Computed values

With r²SCAN+rVV10, we obtain for orthorhombic SeSn [Pnma] a volume of 27.3 Å³/atom. Measurements on SeSn (Fm-3m) find a volume of 27.27 Å³/atom (diffraction).